{"compound": "PbCaTi2O6", "space_group": "I-42m", "method": "SevenNet-0 (machine-learned potential)", "formation enthalpy [eV per atom]": -2.7}
{"compound": "Ni2Te2O9", "space_group": "Fdd2, #43", "method": "PBE+U", "magnetization M [Bohr magnetons per atom]": 0.2}
{"compound": "Ge3N4 (germanium nitride)", "space_group": "I-43d, #220", "method": "HSE06@PBE", "computed bandgap [eV]": 3.3}
{"compound": "alpha-germanium monosulfide", "method": "HSE06@PBE", "computed minimum direct band gap [eV]": 1.770, "expt.": "smallest direct gap 1.59 eV (single crystal, 295 K, photoreflectance)"}